First-principles data

Task: estimate the r2SCAN result for a (20-21) slab of hexagonal ZrTiCrMn3 (P6_3mc).
Answer: surface energy σ 1.95 J/m2

Task: estimate the the RPA on formation and cohesion (on r2SCAN's orbitals) result for alpha-As2Te3 (C2/m).
Answer: RPA atomization energy per atom 2.46 eV per atom and random-phase-approximation (RPA) formation energy 0.00 eV per atom
In experiments on it, the cohesive energy is 2.64 eV per atom (heats of formation) and the formation enthalpy is -9 kcal/mol (298 K).

Task: estimate the r2SCAN+U+rVV10 result for triclinic CrRuF8 (P-1).
Answer: ρ 4.02 g/cm^3, energy relative to competing phases 111 meV atom⁻¹ and electronic DOS g(E_F) 0.36 per eV per atom

Task: estimate the r2SCAN+rVV10 result for a (100) slab of beta-lead monoxide (Pbcm).
Answer: surface energy σ 0.19 J/m2

Task: estimate the r2SCAN+DMFT at 600 K with a fixed double counting, paramagnetic result for orthorhombic SrNi5P3 (Cmcm).
Answer: computed paramagnetic-phase band gap from dynamical mean-field theory 0.0 eV, DMFT mass enhancement 1/Z 1.24, coefficient of the T-linear electronic heat capacity per formula unit in DMFT 11.0 mJ/(mol K²), largest DMFT instantaneous local moment m_inst along the spin quantisation axis 0.97 μB and largest dynamically screened local magnetic moment along a single axis in the paramagnetic phase (DMFT) 0.05 μB

Task: estimate the a learned potential (on structures that it relaxed and DFT didn't) result for orthorhombic SiB2O5 (Pbam) (ion: O, by: vacancy, directions: 1).
Answer: diffusion barrier of oxygen vacancies along the easiest route, computed with a machine-learning force field (MLFF) 2.81 eV

Q: What does r2SCAN give for Cd3Cr9TeS15 (Pm)?
A: The G is 32 GPa and the modulus of elasticity is 86 GPa.

Q: What does r2SCAN+U give for orthorhombic trivanadium pentoxide (Cmc2_1)?
A: The volume per atom is 11.2 Å3/atom.
Experiment gives V3O5 (C2/c) a volume of 10.17 Å³/atom (diffraction).

Task: estimate the r2SCAN+rVV10 result for RuPS (P21/c) (no spin).
Answer: ρ 6.01 g/cm^3 and cohesion energy 5.23 eV per atom
As measured, RuPS (arsenopyrite type, P21/c) has a density of 6.04 g/cm³ (298 K, X-ray density).

Task: estimate the r2SCAN result for rhombohedral LiBe2AlO4 (R-3m).
Answer: bulk modulus B 181 GPa

Task: estimate the the RPA on formation and cohesion (on r2SCAN's orbitals) result for CoPSe (Pmn21).
Answer: RPA atomization energy per atom 3.79 eV per atom

Task: estimate the HSE06 result for orthorhombic Sr2Co2O5 (Pnma).
Answer: average altermagnetic splitting ⟨ΔE⟩ from HSE06 0.018 eV

Q: What does r2SCAN give for trigonal SrTiIrO6 (P312)?
A: The ρ is 5.68 g/cm^3, the energy relative to competing phases is 39 meV atom⁻¹ and the cohesion energy is 5.60 eV per atom.

Task: estimate the r2SCAN result for Ba2SnGeO6 (P63/mmc).
Answer: formation enthalpy -2.44 eV per atom

Task: estimate the r2SCAN+rVV10 result for Pt2GaSe5F (C2/m).
Answer: computed energy band gap 0.40 eV

Task: estimate the HSE06 result for orthorhombic Cd6TeSe5 (Pmm2).
Answer: computed energy band gap 1.22 eV

Q: What does r2SCAN give for monoclinic Ti3Mn5Al (C2/m) (remark: the magnetic order is undecided)?
A: The magnetic moment per atom is 0.32 Bohr magnetons per atom.

Task: estimate the r2SCAN result for monoclinic MgAl3O (P2_1/m).
Answer: formation enthalpy -0.91 eV per atom

Task: estimate the r2SCAN+rVV10 result for tetragonal La2Yb2Te5 (P-4m2).
Answer: volume per atom 33.6 Å3/atom

Task: estimate the HSE06 result for tetragonal AlOsO4 (I4_1md).
Answer: computed energy band gap 1.37 eV

Q: What does r2SCAN give for cubic TiMn7Co16Si8 (Fm-3m)?
A: The ρ is 7.56 g/cm^3, the energy relative to competing phases is -3 meV atom⁻¹, the cohesion energy is 4.90 eV per atom and the electronic DOS g(E_F) is 0.21 per eV per atom.

Q: What does r2SCAN+rVV10 give for orthorhombic germanium(II) oxide (Pnma)?
A: The ρ is 4.78 g/cm^3, the energy relative to competing phases is 214 meV atom⁻¹ and the cohesion energy is 4.67 eV per atom.

Q: What does r2SCAN give for MgIn2Ga (P1)?
A: The ρ is 5.48 g/cm^3, the energy relative to competing phases is 23 meV atom⁻¹, the cohesion energy is 2.42 eV per atom and the electronic DOS g(E_F) is 0.27 per eV per atom.

Task: estimate the r2SCAN result for tetragonal NaFe4N4 (I4/m).
Answer: computed energy band gap 0.00 eV